Nb3V5Ir4B8 [Pm] by r²SCAN → formation energy -0.7 eV per atom
B1 Ba1 Pd4 [P6/mmm] by r²SCAN → formation energy -0.5 eV per atom
Br3 Cs2 I1 Sn1 [I4mm] by r2SCAN+rVV10 → formation energy -1.5 eV per atom
AgZr(BO3)2 [C2/c] by r²SCAN → formation energy -2.4 eV per atom
Al1 B2 Co1 Cr1 [Amm2] by r²SCAN → formation energy -0.3 eV per atom
Cu1 La2 Zn1 [P4/mmm] by r²SCAN → formation energy -0.2 eV per atom
Na2IrTeO6 [R3] by r²SCAN → formation energy -1.4 eV per atom
Na4NpO5 [I4/m] by r2SCAN+U → formation energy -2.4 eV per atom; vs measured: formation enthalpy -2300 kJ/mol (298.15 K, solution calorimetry)
HfZr2InN [P4/mmm] by r²SCAN → formation energy -0.9 eV per atom
Hf2 K2 S5 [C2/c] by r2SCAN+rVV10 → formation energy -1.7 eV per atom
Co2Pd2Pt3 [C2/m] by r²SCAN → formation energy -0.1 eV per atom
Hf1 Pt4 Si2 Y1 [Amm2] by r²SCAN → formation energy -1.2 eV per atom
Pd1 Pt1 Sb2 [P$\bar{3}$m1] by r²SCAN → formation energy -0.4 eV per atom
Ni2 Sc2 Y1 [P4/mbm] by r²SCAN → formation energy -0.3 eV per atom
ordered Hf$_{0.5}$Zr$_{2.5}$C$_{2}$ [C2/m] by r²SCAN → formation energy -0.8 eV per atom
Nb2 Rh1 Ti3 [Cmmm] by r²SCAN → formation energy -0.3 eV per atom
K2BiCrSe4 [P2/m] by r2SCAN+rVV10 → formation energy -1.0 eV per atom
Pt12 Rh3 V1 [P4/mmm] by r²SCAN → formation energy -0.1 eV per atom
Pd1 Sb2 Y2 [P6$_{3}$mc] by r2SCAN+rVV10 → formation energy -1.3 eV per atom
C$_{19}$H$_{13}$N$_{5}$O$_{2}$ [Cc] by r2SCAN+rVV10 → formation energy 0.0 eV per atom
Am1 Se2 Tl1 [R$\bar{3}$m] by r2SCAN+rVV10 → formation energy -1.3 eV per atom
CsPaV2O7 [P4/mmm] by r²SCAN → formation energy -2.9 eV per atom
ordered GeBr$_{1.5}$Cl$_{0.5}$ [C2/m] by r2SCAN+rVV10 → formation energy -0.6 eV per atom
Ag4 S5 Ti1 [I4] by r²SCAN → formation energy -0.5 eV per atom
C$_{10}$H$_{12}$N$_{4}$O$_{4}$ [P2$_{1}$] by r2SCAN+rVV10 → formation energy -0.3 eV per atom
Ga1 Sn2 Ta5 [I4/mcm] by r²SCAN → formation energy -0.1 eV per atom
Cs1 Hg1 Si1 Te3 [C2/m] by r2SCAN+rVV10 → formation energy -0.5 eV per atom
Cu1 Ni4 Y1 [P$\bar{6}$m2] by r²SCAN → formation energy -0.3 eV per atom
Au2 Gd1 [I4/mmm] by r²SCAN → formation energy -0.9 eV per atom
Hg1 Pu1 Se4 Tl2 [P2/m] by r2SCAN+rVV10 → formation energy -0.8 eV per atom
LiC2HO4·H2O [P1] by r²SCAN → formation energy -1.3 eV per atom
At1 Br2 Tl3 [Immm] by r2SCAN+rVV10 → formation energy -0.8 eV per atom